Calculated properties

Compound  Space group  Case  Functional  Volume [Å³/atom]  expt.
MgFePd6  P4/mmm, No. 123  -  EAM (force field)  15.0  -
HfO2  Pmn2_1, No. 31  -  PET-OMAD-S+D3(BJ) (machine-learned potential)  10.8  HfO2 (P21/c): volume = 11.53 Å³/atom (diffraction)
CaIn2Bi  P4/mmm, No. 123  -  r2SCAN  28.1  -
In2Ga2N3As  Pm, No. 6  -  r²SCAN+D3(BJ)  17.7  -
ordered Mo0.5W0.5O3  P4mm, No. 99  under uniaxial strain of -1.6% in the [110] direction  SevenNet-l3i5 (machine-learned potential)  14.4  -
Sr2RuFeO6  C2/m, No. 12  under uniaxial strain of -1% in the [100] direction  r2SCAN  12.1  -
RhCu7  P-6m2  at 10 GPa  PBEsol  12.1  -
Ga2Al2B3Sb7  R3m  -  PBEsol  24.0  -
Ru2AgCu3  Amm2, No. 38  under uniaxial strain of -1.5% in the [001] direction  r²SCAN+SOC  13.3  -
La3Pd4Cu4  Immm, No. 71  -  HSE06  19.9  -
Ca2RhZnO6  C2/m  at 2.5 GPa  r2SCAN  11.4  -
MoRu5  Cmmm, No. 65  +2% (001) biaxial strain  PBEsol  13.9  -